Computed values

crystal; symmetry; system; functional; volume [Å³/atom]; experiment
AlB5N4Sb2; Cm, monoclinic; -; PET-OMAD-S (machine-learned potential); 13.6; -
NaCl-type tin selenide; -; -; r2SCAN meta-GGA; 27.2; volume 27.27 Å³/atom (diffraction)
Sc2GaAlN4; R3m; at 3 GPa; DFT (PBE); 10.2; -
rock-salt BaS; Fm-3m; +2% uniaxial strain along [001]; DFT (PBE); 34.1; unstrained BaS (Fm-3m): volume 32.58 Å³/atom (diffraction)
ZnSnS2; P-6m2, hexagonal; at 0.5 GPa; rev-vdW-DF2; 26.8; -
ordered NbAs0.25P0.75; Cm, monoclinic; +1% biaxial strain in the (001) plane; MACE-MPA-0 (machine-learned potential); 16.2; -
LuCu4Al8; I4/mmm, tetragonal; +0.5% biaxial strain in the (001) plane; r2SCAN meta-GGA; 14.9; -
Rb4RuS4; P-43m, cubic; -; PET-OMat-S (machine-learned potential); 34.3; -